Calculated properties

| Formula | Symmetry | System | Method | Remark | Calculated minimum direct band gap [eV] | experiment |
|---|---|---|---|---|---|---|
| 2H-WTe2 | P63/mmc, No. 194 | 2D form, 2 ML | LDA (VWN) | - | 1.049 | - |
| Mo1 O6 W1 | Amm2, No. 38 | 2D form, 1-layer slab | r²SCAN | - | 1.166 | - |
| CO2 | - | (0001) film, about 8 Å thick, with Se for the outermost O | HSE06@PBE | - | 2.988 | - |
| Na2 S1 (110) | Fm-3m, No. 225 | 11.3-Å-thick slab | HSE06@PBE | - | 3.408 | - |
| Al4 Ga1 P2 Sb3 (11-20) | R3m, No. 160 | 6.2-Å-thick slab | PBE+D3 | doubtful: the gap is so narrow that the bands may be crossed or inverted | 0.022 | - |
| rock-salt NaCl | Fm-3m | (110) surface, 12.1 Å film | HSE06@PBE | - | 5.592 | bulk NaCl (NaCl type, Fm-3m): band gap = 8.5 eV |
| Bi1 S4 Sb1 Sn1 | R3m, No. 160 | 2D form, 1-layer slab | rVV10 | - | 1.006 | - |
| 1T-SnSe2 | - | - | HSE06@PBE | - | 1.462 | smallest direct gap = 1.97 eV (CdI2 type, single crystal, 77 K, allowed direct transitions, optical absorption edge) |
| akimotoite (MgSiO3) | - | (10-11) facet, 11.7-Å-thick slab | LDA | - | 3.467 | bulk MgSiO3 (enstatite, Pbca): band gap = 8.8 eV (300 K, normal-incidence specular reflectance) |
| S1 Se1 Sn1 | P-3m1, No. 164 | 2D form, 1-layer slab | HSE06@PBE | - | 2.097 | - |
| Ge2 Se1 Sn1 Te2 (11-20) | P3m1, No. 156 | 6.3-Å-thick slab | GGA-PBE | - | 0.660 | - |
| CdI2-type HfS2 | - | - | LDA | - | 1.698 | - |
| cubic BP (110) | - | 11.2-Å-thick slab | PBE+D3(BJ) | - | 1.139 | BP (F-43m): smallest direct gap = 4.25 eV (film, photo- and electroreflectance) |
| Al1 Ga2 Sb3 (11-20) | P3m1, No. 156 | 8.8-Å-thick slab | HSE06@PBE | - | 1.507 | - |
| InGa3AlAs5 | Cm | (010) surface, 6.2 Å film | HSE06@PBE | - | 1.194 | - |
| InGaTe2 | P63mc | sheet, 1 layer | HSE06@PBE | - | 2.053 | - |